Formula	Space group	Functional	V/N [Å³ per atom]	lab value
silicon(IV) oxide (SiO2)	I41/amd	PBE+D3	8.8	SiO2 (P3221): volume = 12.54 Å³/atom (diffraction)